Simulation summary

crystal & space group & system & experiment & functional & remark & max. atomic spin moment m_s [μ_B] \\
\hline
CrWN2 & R3m & (11-20) surface, 4.3 Å film & - & HISS & not the ground state & 3.209 \\
ordered CaSe0.5Te0.5 & P4/mmm & As_Se, x_As = 25% & - & BLYP & doubtful: differences from other cells or methods may come from unequal k-meshes, smearings or other settings & 0.395 \\
AuCoF6 & P-1 & sheet, 3 ML & - & r2SCAN+rVV10 & - & 3.035 \\
LaCrF6 & Fm-3m & (001) surface, 8.4 Å film & - & PBEsol+U & - & 2.803 \\
Cs2NaTiF6 & Fm-3m & - & - & HSE & - & 0.789 \\
Li3IrO4 & P-1 & - & - & AM05 & - & 0.972 \\
dittmarite-type KH2MnPO5 & - & (100) facet, 5.7 Å thick layer & - & r²SCAN & not the ground state & 4.505 \\
CoC4N6 & Pnnm & - & ordered moment = 2.67 μB (for Co, neutron powder diffraction) & GGA-PBEsol & - & 0.833 \\